| Compound | Symmetry | Case | experimental value | Theory | V/N [A^3/atom] |
|---|---|---|---|---|---|
| Nb | Im$\bar{3}$m | uniaxial [001] strain of +0.75% | unstrained Nb (Im-3m): volume 18.07 Å³/atom (diffraction) | PBEsol | 18 |
| Sn$_{2}$ZnN | C2/m | - | - | HSE06 | 18 |
| Sc$_{2}$HfCu | P4/mmm | uniaxial [001] strain of +0.5% | - | HSE12s+SOC | 21 |
| YSc$_{2}$GaO | P4/mmm | - | - | r2SCAN+rVV10 | 18 |